{"compound": "I3 In2 Tl1", "system": "2D form", "method": "PET-OMAD-S (machine-learned potential)", "energy of mixing from InI and TlI as such sheets [meV/atom]": -1.213}
{"compound": "As1 Ga3 Sb2", "space_group": "#156", "system": "neutral vacancy on the As sublattice (VAs), supercell size: 24 atoms", "method": "PBE", "mean outward shift of the defect site's first shell of neighbours [Å]": -0.182, "largest shift of a host atom [Å]": 0.905}
{"compound": "Ca1 F2", "system": "film, in (010) orientation,, around 7 Å in thickness", "method": "HSEsol", "electron affinity [eV]": 1.1}
{"compound": "O4 Si1 Sn1 (110) surface", "space_group": "#141", "system": "7.0 Å slab", "method": "LDA", "calculated smallest direct gap [eV]": 1.456}
{"compound": "C1 Li2 Sr2 Te1 (100) surface", "space_group": "#31", "system": "8.2 Å slab", "method": "PBEsol", "calculated band gap [eV]": 0.3}
{"compound": "Pd1 Si2 Ti1", "space_group": "#31", "system": "neutral Pd antisite on the Ti site (PdTi), supercell size: 32 atoms", "method": "PBE", "density of states within about 0.4 eV of the Fermi level [states/eV per atom]": 0.425}
{"compound": "Al1 Ga4 In3 Sb8", "space_group": "#160", "method": "HSE06", "remark": "doubtful: it includes the strain energy of another functional's geometry", "energy of mixing from GaAlSb2 and GaInSb2 in the R3m structure [meV/atom]": 1.859}
{"compound": "Ge1 Pt2 Si1 (010) surface", "space_group": "#11", "system": "7.3 Å slab", "method": "PBEsol", "surface energy [J/m²]": 1.5}
{"compound": "InGaSe2", "space_group": "P3m1", "system": "Sn substituting for Ga (site 2 of 4), 8.33% Sn", "method": "PBE+D3(BJ)", "remark": "doubtful", "net spin moment of the cell [μB]": 0.251, "largest spin moment on one atom [μB]": 0.044}
{"compound": "Ag1 Al5 Au1 Cu3", "space_group": "#8", "method": "PBE", "density of states within about 0.4 eV of the Fermi level [states/eV per atom]": 0.229, "energy of mixing from Au2Cu3Al5 and Ag2Cu3Al5 in the C2/m structure [meV/atom]": -0.670}
{"compound": "Cd1 Te2 Zn1 (11-20) surface", "space_group": "#160", "system": "6.8 Å slab", "method": "PBE", "electron affinity [eV]": 3.7}
{"compound": "HfNbO4", "space_group": "I-4m2", "system": "(100) surface, 7.9 Å film", "method": "PBEsol", "work function [eV]": 3.0}
{"compound": "Cd2 S1 Se1 (11-20) surface", "space_group": "#156", "system": "10.5 Å slab", "method": "PBEsol", "surface energy [J/m²]": 0.3}
{"compound": "rutile TiO2", "space_group": "P42/mnm", "system": "F substituting for O, under -1.2% of biaxial strain in the (001) plane, 1 in 16", "method": "PBEsol", "lattice constant a [Å]": 4.539, "lattice constant c [Å]": 2.985, "mean distance from the doped site to its 3 nearest neighbours [Å]": 2.112, "change in volume per atom [%]": 0.603}
{"compound": "Mg1 O2 Zn1", "space_group": "#115", "method": "PBEsol", "calculated band gap [eV]": 1.9, "experiment": "Mg1 O2 Zn1 (alloy, P63mc): band gap = 4.5 eV (film)"}
{"compound": "Ag3 Pb2 Si1 Y3", "space_group": "#189", "method": "LDA", "remark": "doubtful: the average over energy may be far from the value at the Fermi level itself, and can even change the other way", "density of states within about 0.4 eV of the Fermi level [states/eV per atom]": 0.260}
{"compound": "C5 Hf1 Si4 (100) surface", "space_group": "#82", "system": "14.1 Å slab", "method": "LDA", "ionization energy [eV]": 5.3}
{"compound": "In1 N4 Sc3", "space_group": "#166", "system": "neutral vacancy on the Sc sublattice (VSc) (site 2 of 2), 32-atom simulation cell, with respect to the elemental phases", "method": "RPBE", "remark": "doubtful: it includes the strain energy of another functional's geometry", "formation energy [eV]": 8.9}
{"compound": "alpha-Li₃N", "system": "Ni-on-Li substitution (NiLi) (6-fold site), substitution level 1/24", "method": "LDA", "remark": "doubtful: it includes the strain energy of another functional's geometry", "substitution energy [eV]": 1.7}
{"compound": "Se1 Te1 Zr1", "space_group": "#156", "system": "2D form, layer count 3", "method": "PBE+D3(BJ)", "remark": "doubtful", "work function [eV]": 5.0}
{"compound": "SrMg2CS", "space_group": "P3m1", "system": "neutral S vacancy, 30-atom cell", "method": "LAK", "calculated widest gap near the Fermi level [eV]": 1.473, "calculated gap between filled and empty levels [eV]": 1.473}
{"compound": "Nb1 O8 V1 Zr2", "space_group": "#82", "method": "PBEsol", "volume [Å³ per atom]": 11}
{"compound": "Sn4TeS3Se4", "space_group": "P3m1", "system": "sheet, 1 layer", "method": "PBE+D3(BJ)", "electron affinity [eV]": 5.2}
{"compound": "Ge1 Se1", "system": "2D form", "method": "r2SCAN", "ionization energy [eV]": 4.7}